Computed values

compound; symmetry; system; method; remark; result; lab value
hexagonal InGaAlP3 (indium gallium aluminum phosphide); P63mc; -; AM05; -; calculated smallest direct gap 1.039 eV; -
orthorhombic SnSe (tin selenide); Cmc21; -; TASK; -; calculated smallest direct gap 1.496 eV; SnSe (Pnma): smallest direct gap 1.3 eV (bulk)
tetragonal B1 In1 Li2 S4; I-4; -; HSE12s+SOC; -; calculated smallest direct gap 4.153 eV; -
rhombohedral As4 Ga5 In2 P3; R3m; -; DFT-HSE06; -; calculated smallest direct gap 1.379 eV; -
monoclinic K4 S5 Se1; Cm; -; DFT-HSE06; -; calculated smallest direct gap 2.208 eV; -
hexagonal Ga2C (gallium carbide); P63/mmc; -; DFT-HSE06; doubtful; calculated smallest direct gap 2.197 eV; -
tetragonal HgZnTe2 (mercury zinc telluride); P-4m2; -; DFT-r2SCAN; -; calculated smallest direct gap 0.413 eV; -
orthorhombic B1 Ga1 N1 P1; Pmc21; -3.6% uniaxial strain along [100], other dimensions held; GW (G0W0@r2SCAN); -; calculated smallest direct gap 1.578 eV; -
2H-silver aluminate; -; +1% biaxial strain in the (0001) plane; GLLB-SC; -; calculated smallest direct gap 3.673 eV; -
trigonal As3 I4 P1 Te4; P3m1; +2.4% uniaxial strain along [1-100], other dimensions held; DFT (LDA); -; calculated smallest direct gap 0.937 eV; -
trigonal Li2GeF6 (lithium hexafluorogermanate); P-31m; -; DD-RSH-CAM; -; calculated smallest direct gap 13.79 eV; -
orthorhombic Br (bromine); Fmmm; at 2 GPa; HISS; -; calculated smallest direct gap 0.812 eV; -
chalcopyrite silver aluminum sulfide; I-42d; +2.4% biaxial strain in the (110) plane; DFT-HSE06; -; "calculated smallest direct gap 3.086 eV; energy relative to the unstrained cell 8.062 meV/atom; mean in-plane stress, positive in tension 2.502 GPa"; unstrained AgAlS2 (I-42d): band gap 3.13 eV (single crystal, room-temperature gap)
trigonal Pb2 S2 Sn1 Te1; P-3m1; +2.4% uniaxial strain along [0001]; SCAN; -; calculated smallest direct gap 0.371 eV; -
tetragonal Bi2 K1 Mg4 Sb1; P4/mmm; +1.6% uniaxial strain along [001]; WC; -; calculated smallest direct gap 0.768 eV; -
tetragonal Al2 Ge1 Se1; I-42d; +1% biaxial strain in the (001) plane; EV93; -; calculated smallest direct gap 1.718 eV; -